Computed values

monoclinic SrGe2I5Br (#8) by PET-MAD-S 1.6 (machine-learned potential) (remark: doubtful: it includes the strain energy of another functional's geometry) => energy of formation -1.03 eV per atom
tetragonal Mg5Rh4Pt (#123) by r2SCAN => density of states within about 0.4 eV of the Fermi level 0.498 states/eV per atom
monoclinic H2Cu3O2F4 (#14) by PBEsol+D3(BJ) (remark: not the ground state; doubtful) => largest spin moment on one atom 0.596 μB
CoSb2O3Br2, F substituting for O (site 2 of 2) in a sheet, 1 in 12 by HSE06 (remark: not the ground state) => theoretical widest gap near the Fermi level 2.571 eV, theoretical gap between filled and empty levels 0.691 eV, net spin moment of the cell 11 μB, largest spin moment on one atom 2.625 μB
orthorhombic copper(II) metasilicate (#51), P substituting for Cu, 1 in 6 by HSE03 (remark: not the ground state; doubtful) => theoretical widest gap near the Fermi level 1.304 eV [lab value: undoped CuSiO3 (dehydrated dioptase, R-3): band gap 3.52 eV (powder, 300 K, UV-VIS reflectance)]
monoclinic ScZrCoGe2 (#12), neutral Co-on-Sc antisite defect, 30-atom cell by r2SCAN => mean outward shift of the defect site's first shell of neighbours -0.027 Å, largest shift of a host atom 0.089 Å
hexagonal NbVN2 (#187), Sn substituting for Nb (site 2 of 2), 1 in 12 by PBEsol => substitution energy 5.58 eV
tetragonal Rh4Zn3Sb (#139) by PBEsol => bulk modulus 199 GPa
PtV2S6, two-dimensional crystal by optB86b-vdW => density of states within about 0.4 eV of the Fermi level 0.236 states/eV per atom
rhombohedral Y2GaTe (#166) by PBEsol => volume 26.4 Å³ per atom
tetragonal Pb2TiSnO6 (#123) by HSE06 => theoretical band gap 3.51 eV
VAl12 (Im-3), (001) surface, 11.3 Å film by r2SCAN (remark: doubtful: the cells may be in different spin or electronic states, so their differences needn't come from the stated change) => surface energy 1.17 J/m²